Within PBEsol, tetragonal Ag$_4$In (I4/m) is found to have a DOS near E$_F$ (about ±0.4 eV) of 0.282 states/eV per atom.

An ultrathin sheet of rhombohedral HNbS$_2$ (R3m) (1 layer) was studied in mTASK, where its ionisation energy equals 7.00 eV.

As measured, Fe3Ge (Pm-3m) has an ordered moment of 2.2 μB (for Fe, magnetization and Mossbauer spectroscopy). L12 Fe$_3$Ge was studied in LDA, where its DOS near E$_F$ (about ±0.4 eV) equals 1.127 states/eV per atom, its spin polarization around the Fermi energy equals -48.34 % and its max. atomic spin moment m$_s$ equals 1.895 μ_B.

B2 NiMn (Pm-3m) was studied in PBEsol, where its DOS near E$_F$ (about ±0.4 eV) equals 0.803 states/eV per atom, its spin polarization around the Fermi energy equals -40.89 % and its max. atomic spin moment m$_s$ equals 3.425 μ_B.